KMgBi [P4/nmm] by PET-OMAD-S (machine-learned potential) → formation energy per atom -0.50 eV per atom
MgSnN$_{2}$ [P3m1] by WC → volume per atom 14.0 Å^3/atom
rock-salt YN [Fm-3m] by LDA (VWN)+SOC (remark: doubtful: the gap is so narrow that the bands may be crossed or inverted) → calculated min. direct gap 0.451 eV [expt.: smallest direct gap 1.45 eV (powder, optical absorption edge)]
ordered Sn$_{0.375}$Si$_{0.625}$ [C2/c] by PBE0 → calculated band gap E$_{g}$ 1.61 eV
L12 NiAu3 [Pm-3m], -1.5% uniaxial strain along [110] by EAM (force field) → total energy per atom referenced to zero strain 1.346 meV atom⁻¹, uniaxial stress (tension positive) -1.895 GPa
HfZrSnTe6 [P3m1] by rev-vdW-DF2 (remark: doubtful: it includes the strain energy of another functional's geometry) → formation energy per atom -0.60 eV per atom
Ti3Ta3Ru4Cu2 [P-3m1], -2.4% biaxial strain in the (0001) plane by r2SCAN → mean in-plane stress (negative in compression) -9.134 GPa
TaNb$_{5}$C$_{6}$ [P$\bar{6}$], +2% biaxial strain in the (0001) plane by PBEsol (remark: doubtful: the cells may differ in a second way, such as a distortion that only some of them made, so their differences needn't come from the stated change) → electronic density of states near the Fermi level (within about 0.4 eV) 0.608 states/eV per atom, total energy per atom referenced to zero strain 11.95 meV atom⁻¹, mean in-plane stress (negative in compression) 7.202 GPa
LiMn$_{3}$O$_{4}$ [C2/m] by PBE+U → magnetization M 0.62 μ_B/atom
Cu2ScPd [P4/mmm] by revTPSS → electronic density of states near the Fermi level (within about 0.2 eV) 0.818 states/eV per atom, Fermi velocity averaged over the Fermi surface 3.155 10⁵ m/s
K2NiF4-type Sr$_{2}$MnO$_{4}$ by PBE → volume per atom 13.1 Å^3/atom [expt.: volume 12.80 Å³/atom (diffraction)]
Zn2SSe [P63mc], +3% biaxial strain in the (0001) plane by PET-OMat-S (machine-learned potential) (remark: without LO-TO splitting) → highest Γ-point phonon frequency 309 cm-1
NiHgAsBr [P3m1] by LDA → volume per atom 21.6 Å^3/atom
TiSnGe2O8 [Cmmm] by SevenNet-0 (machine-learned potential) (remark: without LO-TO splitting) → highest Γ-point phonon frequency 767 cm-1
face-centered cubic Ni by SCAN → magnetization M 0.74 μ_B/atom [expt.: saturation moment per atom 0.6 μB (bulk)]
Ba$_{2}$YNbO$_{6}$ [Fm$\bar{3}$m] by MACE-MPA-0 (machine-learned potential) → longitudinal sound velocity v$_{l}$ (polycrystalline) 6.182 km/s, transverse wave speed c$_{T}$ in a polycrystalline solid 3.416 km/s, Debye temperature from elastic wave velocities 452.8 K
AlGaO$_{3}$ [R3c], +3.6% biaxial strain in the (0001) plane by SevenNet-l3i5 (machine-learned potential) → volume per atom 9.9 Å^3/atom
HfNb$_{2}$C$_{3}$ [C2/m], C2/m order with 39% unlike pairs by PBE → theoretical density 9.507 g/cm³, average nearest-neighbor distance ⟨d$_{NN}$⟩ 2.243 angstrom, a-axis lattice constant 10.63 angstrom, unit cell dimension b 3.206 angstrom, length of lattice vector c 9.075 angstrom, β (conventional cell) 115.3 degrees
TiWO5 [Pmc21] by PBE+U (remark: doubtful) → hole effective mass m$_{h}$* harmonically averaged over directions 3.555 m₀
Al$_{3}$AsSe$_{3}$ [R3m] by rSCAN → electronic density of states near the Fermi level (within about 0.2 eV) 0.510 states/eV per atom
Ta$_{3}$SiC$_{4}$ [P$\bar{4}$3m] by PBE → volume per atom 13.3 Å^3/atom
ordered Hf$_{0.25}$Zr$_{0.5}$Ti$_{0.25}$N [Pmm2] by PET-OMat-S (machine-learned potential) (remark: without LO-TO splitting) → highest Γ-point phonon frequency 652 cm-1
YNi$_{4}$Zn$_{8}$ [I4/mmm] by PBE → formation energy per atom -0.30 eV per atom
In$_{2}$Pd$_{3}$Ge [R$\bar{3}$m] by LDA → electronic density of states near the Fermi level (within about 0.2 eV) 0.486 states/eV per atom